- CsAg2Br3 in Cmcm: r²SCAN atomic volume 34.8 Å^3/atom
- HfTi2CrC4 in C2/m: SevenNet-l3i5 (machine-learned potential) atomic volume 10.4 Å^3/atom
- Sr4RhAg in C2/c: r²SCAN+D3(BJ)-ATM atomic volume 34.6 Å^3/atom
- Mg4Se3S in P-43m: SCAN atomic volume 25.2 Å^3/atom
- Mo in Im-3m: MS2 atomic volume 15.5 Å^3/atom [experiment: volume = 15.57 Å³/atom (diffraction)]
- Cd2HgSe2Te in Cm: r²SCAN atomic volume 31.1 Å^3/atom
- In10N2AsP5Sb2 in Pm: PET-OMAD-S (machine-learned potential) atomic volume 25.1 Å^3/atom
- AlGa3Bi4S8 in P-1: MACE-MPA-0 (machine-learned potential) atomic volume 23.1 Å^3/atom